{"compound": "Pt4Ti", "space_group": "I4/m", "method": "HSE06", "elastic tensor component C33 [GPa]": 327.4, "elastic tensor component C44 [GPa]": 104.5, "ω_max(Γ) of the simulation cell [1/cm]": 179.4, "ν (Hill average)": 0.357, "speed of sound (longitudinal, polycrystalline) [km/s]": 4.468, "transverse acoustic velocity v_T in polycrystalline form [km/s]": 2.109}
{"compound": "χ-Co3W", "system": "under biaxial strain of -3% in the (0001) plane", "observed": "unstrained Co3W (P63/mmc): volume = 11.69 Å³/atom (diffraction)", "method": "PBEsol", "cell volume per atom [Å³/atom]": 10.7}
{"compound": "CoTa2", "space_group": "I4/mcm", "observed": "volume = 15.49 Å³/atom (diffraction)", "method": "r2SCAN+SOC", "cell volume per atom [Å³/atom]": 15.3}
{"compound": "Pb4CdSTe4", "space_group": "R3m", "method": "r²SCAN", "remark": "doubtful", "conduction-band effective mass [m0]": 0.16}